Formula, Symmetry, System, Functional, Remark, Result, lab value
Cs4FeO3, "P-1, triclinic", -, PBE+U, -, mean atomic volume 28.2 Å³/atom, -
CdZnO2, P3m1, -, revPBE, -, mean atomic volume 15.0 Å³/atom, -
beta-zirconium nitride iodide, -, "-1.5% biaxial strain in (0001), no Poisson relaxation", r2SCAN+rVV10, -, directional harmonic mean hole mass ⟨1/mh*⟩⁻¹ 0.571 m_e; total energy per atom referenced to zero strain 7.278 meV/atom; mean in-plane stress (negative in compression) -3.706 GPa, -
high tridymite (silicon(IV) oxide), -, biaxially strained by +1.6% in the (10-10) plane, PBE+D3(BJ), doubtful, directional harmonic mean hole mass ⟨1/mh*⟩⁻¹ 1.454 m_e, -
CaH4HgO4, -, sheet, HSE03, -, VBM depth below vacuum 5.30 eV, -
ZrNbN2, "P-6, hexagonal", -, SevenNet-l3i5 (machine-learned potential), -, compression modulus 258 GPa, -
BiInSe3, -, "sheet, biaxial in-plane strain ε = +0.75%", PBEsol, -, total energy per atom referenced to zero strain 0.697 meV/atom; avg. in-plane σ2D (tension > 0) 0.669 N/m, -
GaAlN2O8, C2, +0.8% biaxial strain in the (001) plane, SevenNet-0 (machine-learned potential), -, total energy per atom referenced to zero strain 0.216 meV/atom; mean in-plane stress (negative in compression) 0.370 GPa, -
KCuNbN2, "P-4m2, tetragonal", -, PBE, doubtful: it includes the strain energy of another functional's geometry, ΔEf -0.24 eV atom⁻¹, -
Ta3CB2, "Amm2, orthorhombic", -, PBEsol, -, N(E) within ~0.4 eV of EF 0.399 states/eV per atom, -
TaTiN2, "Imm2, orthorhombic", -, SCAN, -, N(E) within ~0.2 eV of EF 0.658 states/eV per atom; average band velocity magnitude at EF 2.496 10⁵ m/s, -
AlB5As6, "Pm, monoclinic", -, rev-vdW-DF2, -, a-axis lattice constant 6.112 Å; lattice parameter b 3.491 Å; c 8.634 Å; ρ_calc 4.782 g/cm^3; ⟨dNN⟩ 2.108 Å; cell angle beta (conventional cell) 90.35 deg, -
NiPS3, C2/m, +1% biaxial strain in the (001) plane, r2SCAN+rVV10, -, directional harmonic mean hole mass ⟨1/mh*⟩⁻¹ 1.029 m_e; highest spin moment of any atom 1.368 μ_B; total energy per atom referenced to zero strain 1.989 meV/atom; mean in-plane stress (negative in compression) 1.853 GPa, "unstrained NiPS3 (monoclinic layered honeycomb, C2/m): ordered moment 1.05 μB (for Ni, quoted from earlier experiment)"
TiSiC2, P63mc, +1.12% shear strain between [1-100] and [0001], PBE, -, electron effective mass m* 0.38 m_e, -
Sr2HfZrO6, "P4/mcc, tetragonal", -, HSE06@PBE, -, computed Eg^dir 5.700 eV, -
CoMg5O6, "P3m1, trigonal", -, CHGNet 0.3.0 (machine-learned potential), -, VRH shear modulus G 31.86 GPa; Young's modulus E in the Hill approximation 86.41 GPa; elastic stiffness coefficient c11 153.7 GPa; elastic stiffness coefficient c12 86.30 GPa; elastic stiffness coefficient c13 81.19 GPa; elastic stiffness coefficient c33 111.5 GPa, -
Na2GeS3, "Cmc21, orthorhombic", -, r²SCAN, -, ΔEf -0.99 eV atom⁻¹, -
HgSnSeTe, R3m, -, PBEsol, -, ΔEf -0.22 eV atom⁻¹, -
beta-LiAl, Fd-3m, -, PBEsol, -, compression modulus 50 GPa, -
PbZnSeTe, P3m1, -, PET-OMat-S (machine-learned potential), without LO-TO splitting, highest optical phonon frequency at Γ 175 cm^-1, -
InN, F-43m, "-2.4% biaxial strain in the (001) plane, other dimensions held", GFN1-xTB (tight binding), without LO-TO splitting, highest optical phonon frequency at Γ 450 cm^-1, "InN (F-43m): highest zone-centre phonon 457 cm⁻¹ (film, Raman scattering)"
KNiPS4, "P42/mnm, tetragonal", -, PET-OMat-S (machine-learned potential), -, mean atomic volume 28.1 Å³/atom, -
aluminium trichloride, "C2/m, monoclinic", [010] axis strained uniaxially by +1%, PBE+D3(BJ), without LO-TO splitting, highest optical phonon frequency at Γ 439 cm^-1, -
Mo2S3Se, -, "sheet, biaxial in-plane strain ε = +1%", GFN1-xTB (tight binding), -, computed Eg^dir 1.285 eV, -